Task: estimate the r²SCAN+rVV10 result for Sr4Hf3O10 (space group I4/mmm).
Answer: volume per atom 14 A^3/atom

Q: What does hybrid DFT (HSE06) give for CdSnSbP (space group Cc)?
A: The volume per atom is 30 A^3/atom.

Task: estimate the DFT (r2SCAN) result for Ca3VN3 (space group Cmcm).
Answer: volume per atom 16 A^3/atom
In experiments on Ca3VN3 (Cmcm), the volume is 16.02 Å³/atom (diffraction).

Task: estimate the DFT (r2SCAN) result for KGaTe2 (space group I-42d).
Answer: volume per atom 36 A^3/atom